Simulation summary

| Compound | Space group | System | Method | Remark | Formation enthalpy [eV atom⁻¹] | expt. |
|---|---|---|---|---|---|---|
| CaPd2P2 | I4/mmm | - | GGA-PBE | - | -0.86 | - |
| orthorhombic LiTaO3 | Cmcm | - | DFT-LDA | - | -2.82 | LiTaO3 (hexagonal, R3c): formation enthalpy = -1419.2 kJ/mol (298 K) |
| trigonal Al2NP | P3m1 | - | PBE+D3(BJ) | - | -0.55 | - |
| rhombohedral Bi4Te2Se | R-3m | - | r²SCAN+D3(BJ)-ATM | doubtful: it includes the strain energy of another functional's geometry | -0.23 | - |
| monoclinic InGaAl4N6 | Cm | - | PET-MAD-S 1.6 (machine-learned potential) | - | -1.18 | - |
| TiNbCoAl5 | P4/mmm | - | SevenNet-l3i5 (machine-learned potential) | - | -0.34 | - |
| hexagonal VN | P63/mmc | started as NiAs type | r²SCAN | doubtful: it includes the strain energy of another functional's geometry | -1.24 | VN (Fm-3m): formation enthalpy = -52 kcal/mol, or -1.13 eV/atom (298 K) |
| orthorhombic Hg2SSe | Amm2 | - | rev-vdW-DF2 | - | 0.01 | - |
| monoclinic YAlO3 | Cm | - | GGA-PBE | - | -3.12 | YAlO3 (perovskite, Pnma): formation enthalpy = -1813.4 kJ/mol (298 K) |
| hexagonal BaCaMn2O6 | P-6m2 | - | DFT-LDA | doubtful: it includes the strain energy of another functional's geometry | -2.64 | - |
| tetragonal B2PN | P-4m2 | - | GGA-PBE | - | -0.27 | - |
| rhombohedral HfZr2TiO8 | R3m | - | SevenNet-0 (machine-learned potential) | - | -3.24 | - |
| WMoN2 | Pmm2 | - | GGA-PBEsol | - | -0.44 | - |
| monoclinic CoPd3GeSi3 | Pm | - | GGA-PBE | - | -0.49 | - |
| tetragonal Zn2Ag2AlAs | P4mm | - | GGA-PBEsol | - | 0.08 | - |
| tetragonal Mn5Pd5B2 | I-4 | - | GGA-PBE | - | -0.11 | - |
| rhombohedral CdZrO3 | R3c | - | vdW-DF2 | - | -2.77 | - |
| Li2La2Cr3O10 | Immm | - | PBE+U | - | -2.64 | - |
| VSiC2 | P63mc | - | PET-OMat-S (machine-learned potential) | - | 0.08 | - |
| cubic NiCo2Si | Fm-3m | - | GGA-PBEsol | - | -0.35 | - |
| tetragonal BaCaHf2O6 | P4/mmm | - | GGA-PBE | - | -3.30 | - |
| hexagonal YGa2 | P6/mmm | - | PET-MAD-S 1.6 (machine-learned potential) | - | -0.78 | formation enthalpy = -204 kJ/mol, or -0.706 eV per atom (give or take 0.024, by direct synthesis calorimetry) |
| Ge2SiN4 | P21/m | - | r²SCAN | doubtful: it includes the strain energy of another functional's geometry | -0.56 | - |
| monoclinic Mn2OS | P21/m | - | GGA-PBE | doubtful: it includes the strain energy of another functional's geometry | -1.07 | - |
| cubic KBiTi2O6 | Fm-3m | - | GGA-PBE | - | -2.32 | - |
| rhombohedral TbSmNi17 | R3m | - | GGA-PBE | - | -0.19 | - |
| monoclinic BiTi2SbO6 | Cm | - | SCAN | doubtful: it includes the strain energy of another functional's geometry | -2.19 | - |
| triclinic Na2CaZrO4 | P1 | - | GGA-PBEsol | - | -2.72 | - |
| TiPtNi2Si4 | Pm | - | r²SCAN | doubtful: it includes the strain energy of another functional's geometry | -0.41 | - |
| rhombohedral Sc2InAlO6 | R3 | - | GGA-PBE | - | -2.84 | - |
| triclinic Mn5CrO8 | P1 | - | PBE+U | - | -2.11 | - |
| rhombohedral InBAsSb | R3m | - | RPBE+D3 | doubtful: it includes the strain energy of another functional's geometry | 0.17 | - |